DFT results

[r²SCAN] Cu₄NbRh (F4̄3m, No. 216): V/N = 12.7 A^3/atom
[r²SCAN] Cr₂GaNa₃Se₆ (C2/m, No. 12): V/N = 21.0 A^3/atom
[r²SCAN] MgNa₂Si (P6₃/mmc, No. 194): V/N = 23.5 A^3/atom
[r²SCAN] BCo (Pnma, No. 62): V/N = 7.5 A^3/atom; vs experiment: volume 7.86 Å³/atom (diffraction)